## MnCuGaAl (space group Pmmm)
r2SCAN results
spectral reflectance R(λ) at 450 nm: 46 %
spectral reflectance R(λ) at 550 nm: 52 %
spectral reflectance R(λ) at 633 nm: 51 %
spectral reflectance R(λ) at 650 nm: 52 %

## LaCeSbO2 (space group I4mm)
r2SCAN results
formation energy per atom: -2.9 eV atom⁻¹

## In₃Ga (space group P4/mmm, no. 123)
r2SCAN results
ε1 at 633 nm: -42
optical dielectric constant (imaginary part, 633 nm): 18

## Sc₅MgAu₆ (space group Immm, no. 71)
r2SCAN results
ε1 at 633 nm: -4.0
optical dielectric constant (imaginary part, 633 nm): 6.5

## C9H10BrNO (space group Cc)
r2SCAN + SOC results
valence-band spin splitting: 5 meV
conduction-electron spin splitting: 0.00 meV

## Y4Pt3Zn (space group Pmm2)
r2SCAN results
number of 4d electrons per yttrium atom in filled states: 2.1
Y 4d-band center vs. EF (occupied states): -2.42 eV
number of 5d electrons per platinum atom in filled states: 9.0
Pt 5d-band center vs. EF (occupied states): -3.48 eV
number of 3d electrons per zinc atom in filled states: 9.9
Zn 3d-band center vs. EF (occupied states): -7.44 eV

## K₃As (space group P6₃/mmc, no. 194)
r2SCAN+rVV10 results
mh (∥ ab): 4.5 m0
effective hole mass along the crystallographic c axis: 3.2 m0

## K2CaMgBi2 (space group P-4m2)
r2SCAN shifted to the HSE06 gap + SOC results
calculated onset energy in excess of the band gap Eg: 0.18 eV
direct-transition absorption onset at α = 10 × 10⁴ cm⁻¹: 1.93 eV
α_dir(589 nm): 16 per μm
ideal solar cell efficiency for a 0.5 μm thick absorber with direct absorption only: 22.1 %

## Pd₃Te (space group I4̄, no. 82)
r2SCAN results
ωp: 2.10 eV
root-mean-square Fermi velocity: 2.92 ×10⁵ m/s
λ × ρ0: 35.8 ×10⁻¹⁶ Ω m²
ħω_p,min: 1.83 eV
largest principal plasma frequency: 2.57 eV
ρ0λ along the best axis: 24.4 ×10⁻¹⁶ Ω m²

## wülfingite (Zn(OH)₂)
r2SCAN results
number of 3d electrons per zinc atom in filled states: 9.9
occupied Zn 3d band centre relative to the VBM: -3.75 eV
number of 2p electrons per oxygen atom in filled states: 5.2
occupied O 2p band centre relative to the VBM: -2.92 eV
number of 1s electrons per hydrogen atom in filled states: 0.3
occupied H 1s band centre relative to the VBM: -5.71 eV

## CaScHfPt₂ (space group I4̄m2, no. 119)
r2SCAN results
G: 29.3 GPa
E: 80.5 GPa
Poisson ratio: 0.37
volumetric mass density: 9.65 g/cm³
bulk modulus (K): 106 GPa
universal anisotropy index A^U: 0.32

## V₁₄WMo (space group Cmmm, no. 65)
r2SCAN results
net spin moment: 0.0 Bohr magnetons per atom

## Rb₄MgCdPb₂ (space group C2/m, no. 12)
HSE06 results
calculated band gap: 0.2 eV

## Ca₃CuZn (space group C2/m, no. 12)
r2SCAN results
color coordinate L*: 88
a* (CIELAB colour): 0.00
CIELAB b*: 13
chroma (C*ab): 13

## PrScSi (space group I4/mmm, no. 139)
r2SCAN results
ρλ product along the least favorable axis: 65.7 ×10⁻¹⁶ Ω m²
current spin polarisation P: 57 %

## CaMg₈Pd₄ (space group I4/mmm, no. 139)
r2SCAN results
bare Drude plasma energy: 5.48 eV
minimum Drude plasma frequency over polarization directions: 4.27 eV
lowest plasmon energy: 10.30 eV
plasmonic quality factor −ε1/ε2 at 633 nm: 1.2
solar absorptance αs (opaque): 24 %
T_vis of a 10 nm film: 38 %

## SrH₂ (space group P6₃/mmc, no. 194)
r2SCAN results
cell volume per atom: 14 Å³ per atom
observed: SrH2 (Pnma): volume 14.93 Å³/atom (293 K, diffraction)

## Li₂ThSnSe₄ (space group P2/m, no. 10)
r2SCAN+rVV10 results
effective mass of holes at 3° to the ab-plane normal: 0.36 m0
hole mass along the b-axis: 0.58 m0
hole effective mass at 3° from the a axis: 1.4 m0

## MgInGa₂ (space group Pmmn, no. 59)
r2SCAN results
dip position in the reflection spectrum: 740 nm
reflectance at the dip: 84 %

## Sb₄O₆I (space group C2/m, no. 12)
r2SCAN+rVV10 results
calculated band gap including spin-orbit coupling: 0.00 eV

## YScAl₆ (space group P6̄m2, no. 187)
r2SCAN results
remark: metallic, and in good metals electrons carry most of the heat
carrier thermal conductivity at 300 K according to the Wiedemann–Franz law: 42 W m-1 K-1
B/G ratio: 1.66
longitudinal sound velocity vL: 6.56 km s⁻¹
shear-wave speed cs: 3.80 km s⁻¹
vm: 4.21 km s⁻¹
Debye temperature: 475 K
κL,min: 1.1 W m-1 K-1

## KLiZnCl₄ (space group P2₁/m, no. 11)
HSE06 results
calculated band gap: 6.0 eV

## MgRhPt₂ (space group Cmmm, no. 65)
r2SCAN results
spectral reflectance R(λ) at 450 nm: 63 %
spectral reflectance R(λ) at 550 nm: 69 %
spectral reflectance R(λ) at 633 nm: 72 %
spectral reflectance R(λ) at 650 nm: 73 %

## NaLiFe(PO₄)F (space group Pnma, no. 62)
r2SCAN+U results
formation energy per atom: -2.5 eV atom⁻¹